| crystal | symmetry | functional | V/N [Å³/atom] | experiment |
|---|---|---|---|---|
| Cs4PdPtTe4 | #12 | TPSS | 39 | - |
| Sc3TiNi4 | #69 | PBEsol | 15 | - |
| Pd2In | #12 | r2SCAN | 16 | - |
| KMg3CdP3 | Pmm2 | HSE06 | 24 | - |
| HfPdAgAl | #216 | r2SCAN | 17 | - |
| K2CaSn2S4 | #12 | SevenNet-l3i5 (machine-learned potential) | 32 | - |
| Ta2Co | #140 | MACE-MPA-0 (machine-learned potential) | 16 | volume = 15.49 Å³/atom (diffraction) |
| MnCo3Ru2 | #38 | PBEsol | 11 | - |
| Sc6Zn2Cd3Si | Amm2 | HISS | 20 | - |
| K2Li2TiS4 | P1 | MACE-MPA-0+D3(BJ) (machine-learned potential) | 23 | - |
| CaZn2GaSi | #119 | PBEsol | 18 | - |
| Ti5Nb | #38 | r2SCAN | 17 | - |
| RbK3Cl8 | #1 | PBEsol | 32 | - |
| YScNb2O8 | #3 | PBEsol | 12 | - |
| Ca4Ag4Te4I3Cl | Cm | SevenNet-l3i5+D3(BJ) (machine-learned potential) | 30 | - |
| CuAl2AsSe2 | #22 | vdW-DF-C09 | 22 | - |
| Pt2CuAl | Pmmm | PBEsol | 14 | - |
| La4Au6CuAgAl8 | #121 | r2SCAN+SOC | 20 | - |
| CaMgO4 | #14 | r2SCAN | 11 | - |
| zirconium tetrafluoride | #68 | PET-OMat-S+D3(BJ) (machine-learned potential) | 13 | ZrF4 (P42/m): volume = 12.04 Å³/atom (293 K, diffraction) |
| CoCuSn2 | P-6m2 | PET-OMat-S (machine-learned potential) | 18 | - |
| TiHf3Se8 | #10 | r2SCAN+D3(BJ) | 24 | - |
| CaAgTeI | #12 | r2SCAN+D3(BJ) | 32 | - |
| TaSi | #198 | PBEsol | 16 | - |
| RuBiPb | #43 | HISS | 24 | - |
| MgCdO2 | Pmmn | MACE-MPA-0 (machine-learned potential) | 12 | - |
| CaPd4P2 | #136 | r2SCAN+D3(BJ) | 16 | - |
| Ti3In2Se6 | #12 | r2SCAN | 24 | - |
| RhPdBi4 | P4/mmm | PET-OMat-S (machine-learned potential) | 26 | - |
| La2Zn7Ag | #38 | r2SCAN | 20 | - |
| CoRhAs2 | #11 | WC | 14 | - |
| Ag2In | #63 | r2SCAN | 19 | - |